First-principles data

With DFT (PBEsol), we obtain for Ag2ZnSnS4 in I-42m an E_f of -0.39 eV atom⁻¹.
Calculations on C₅Sn₄ in C2/m, #12 with SevenNet-l3i5 (machine-learned potential) yield an E_f of 1.54 eV atom⁻¹.
With DFT (PBEsol), we obtain for P₄SeY₅ in R3̄m, #166 an E_f of -1.78 eV atom⁻¹.
Calculations on TaCu2 in Fd-3m with OFR2 yield an E_f of 0.14 eV atom⁻¹.
With DFT-LDA, we obtain for Ge₃Se₂SnTe₂ in Pm, #6 (remark: doubtful: it includes the strain energy of another functional's geometry) an E_f of -0.16 eV atom⁻¹.
With MACE-MPA-0 (machine-learned potential), we obtain for GaMn₂NRu in P4/mmm, #123 an E_f of -0.25 eV atom⁻¹.
With DFT (PBEsol), we obtain for SrTe₆Zn₅ in C2/m, #12 an E_f of -0.36 eV atom⁻¹.
Calculations on InLiZr₄ in Cmmm, #65 with DFT-LDA (remark: doubtful: it includes the strain energy of another functional's geometry) yield an E_f of -0.11 eV atom⁻¹.
With HSE06 hybrid DFT, we obtain for InSc₂Te in R3̄m, #166 an E_f of -0.81 eV atom⁻¹.
Calculations on CaGa₈Y₃ in R3m, #160 with DFT (PBEsol) yield an E_f of -0.59 eV atom⁻¹.
With DFT (PBEsol), we obtain for Ca₃Cd₄In₂ in C2/m, #12 an E_f of -0.41 eV atom⁻¹.
With r2SCAN meta-GGA, we obtain for Rb2BaCd2S4 in C2/m an E_f of -1.37 eV atom⁻¹.
Calculations on Pt3FePdNi3 in P4mm with r2SCAN meta-GGA yield an E_f of -0.13 eV atom⁻¹.
Calculations on Co₃Ge₂SiTi₃ in P6̄2m, #189 with PET-OMat-S (machine-learned potential) yield an E_f of -0.67 eV atom⁻¹.
With DFT-LDA, we obtain for Ge₂O₈SiSn in Pmmm, #47 (remark: doubtful: it includes the strain energy of another functional's geometry) an E_f of -2.25 eV atom⁻¹.
Calculations on AsNbPb in P4/nmm, #129 with LAK yield an E_f of 0.32 eV atom⁻¹.
Calculations on C₃Ge₄Si₆Sn in Imm2, #44 with DFT (PBEsol) yield an E_f of 0.32 eV atom⁻¹.
With PET-OMat-S (machine-learned potential), we obtain for GaInLu₄N₂ in P6̄m2, #187 an E_f of -1.14 eV atom⁻¹.
With PBEsol+D3(BJ), we obtain for Ag4Sn in C2/m (remark: doubtful: it includes the strain energy of another functional's geometry) an E_f of -0.03 eV atom⁻¹.
With mBEEF, we obtain for HfNNb in P4/nmm, #129 an E_f of -1.18 eV atom⁻¹.
With r2SCAN meta-GGA, we obtain for Sn₃Ti₄V in I4/mmm, #139 an E_f of -0.24 eV atom⁻¹.
With SevenNet-l3i5 (machine-learned potential), we obtain for RhGe in Pnma an E_f of -0.56 eV atom⁻¹. Experimentally, RhGe (Pnma) has a formation enthalpy of -113.8 kJ/mol, or -0.5897 eV/atom (direct synthesis calorimetry).
With SevenNet-l3i5 (machine-learned potential), we obtain for BePb₂SnTe₄ in P2/m, #10 an E_f of -0.18 eV atom⁻¹.
Calculations on Al₄Co₂NbTa in P4̄m2, #115 with DFT (PBEsol) yield an E_f of -0.22 eV atom⁻¹.